First-principles data

DFT (PBE) gives Ag1 Cr1 S4 Zr1 (No. 10) a largest spin moment on one atom of 3.107 μB.
DFT (PBE) gives Na1 Ni1 O4 V1 (No. 63) a largest spin moment on one atom of 1.555 μB.
Experimentally, unstrained NiCl2 (CdCl2 type, R-3m) has an ordered moment of 2.11 μB (for Ni). TASK predicts that CdCl2-type NiCl₂ ((0001) biaxial strain, ε = -1%) has a largest spin moment on one atom of 1.626 μB.
HSE06 hybrid DFT gives a sheet of CoPd5Cl2 a largest spin moment on one atom of 2.585 μB.
DFT (PBE) gives Al2 Ru1 Ti1 (No. 225) (at 4.5 GPa) (remark: doubtful) a largest spin moment on one atom of 0.358 μB.
When unstrained Li2MnO3 (C2/m) is measured, the ordered moment is 2.345 μB (for Mn, 6 K, neutron powder diffraction). RPBE gives layered Li₂MnO₃ (No. 12) (under uniaxial strain of +0.75% in the [100] direction) (remark: not the ground state) a largest spin moment on one atom of 2.661 μB.
In the lab, unstrained KMnF3 (perovskite, Pm-3m) shows an ordered moment of 5.1 μB (for Mn, neutron diffraction). DFT (PBEsol) gives cubic perovskite KMnF₃ ((001) biaxial strain, ε = +2%) a largest spin moment on one atom of 4.376 μB, an energy relative to the unstrained cell of 3.921 meV/atom and a mean in-plane stress, positive in tension of 2.440 GPa.
HSE06 hybrid DFT gives H3 Mn1 Na1 (No. 221) ((111) biaxial strain, ε = +0.75%) (remark: not the ground state) a largest spin moment on one atom of 4.203 μB.
DFT (PBE) predicts that TaVO4 (Cmmm) (on the lattice of TaWO4) (remark: doubtful) has a largest spin moment on one atom of 1.228 μB.
HSE06 hybrid DFT predicts that an ultrathin sheet of Cl3 Cr1 (under an in-plane biaxial strain of +1%) has a largest spin moment on one atom of 2.994 μB.
revPBE predicts that Ca1 Fe2 O6 Sr1 (No. 123) has a largest spin moment on one atom of 3.029 μB.
r2SCAN meta-GGA gives F5 O1 Sn1 V1 (No. 12) a largest spin moment on one atom of 0.990 μB.
In experiments on unstrained CoF2 (rutile, P42/mnm), the ordered moment is 2.57 μB (powder, for Co, neutron diffraction). PBE+U predicts that rutile-type CoF₂ ((001) biaxial strain, ε = -3.6%) has a largest spin moment on one atom of 2.797 μB.
r2SCAN meta-GGA gives alpha-NaVO3 (C2/c) a largest spin moment on one atom of 0.000 μB.
DFT (PBEsol) predicts that As1 Cu1 Mn2 Se4 (No. 8) has a largest spin moment on one atom of 3.890 μB.
r2SCAN meta-GGA predicts that Al1 Bi2 Fe1 O6 (No. 123) (remark: doubtful) has a largest spin moment on one atom of 2.224 μB.
DFT (PBEsol) predicts that Hg2Mn3O8 (C2/m) has a largest spin moment on one atom of 2.425 μB.
BLYP predicts that Mn1 Se1 Te3 Zn3 (No. 38) (at 4 GPa) has a largest spin moment on one atom of 4.126 μB.
PBE+U gives Mn8 O17 Rb2 (No. 12) a largest spin moment on one atom of 3.430 μB.
PBE+U predicts that Co2 O4 Rb3 (No. 63) has a largest spin moment on one atom of 1.720 μB.
HSEsol gives MnNiTi2O6 (R3) a largest spin moment on one atom of 4.504 μB.
Experiment gives unstrained Fe1 Na1 O2 (β, Pna21) an ordered moment of 4.2 μB (for Fe, 290 K). DFT (PBE) predicts that Fe1 Na1 O2 (No. 12) ((001) biaxial strain, ε = +1.5%) has a largest spin moment on one atom of 3.813 μB, an energy relative to the unstrained cell of 3.880 meV/atom and a mean in-plane stress, positive in tension of 4.012 GPa.
r2SCAN meta-GGA predicts that K2 Ni6 O7 (No. 136) has a largest spin moment on one atom of 1.630 μB.
DFT (PBEsol) gives Sr3Ru2O7 (I4/mmm) (-3% uniaxial strain along [110]) (remark: doubtful) a largest spin moment on one atom of 0.553 μB and an energy relative to the unstrained cell of 1.533 meV/atom.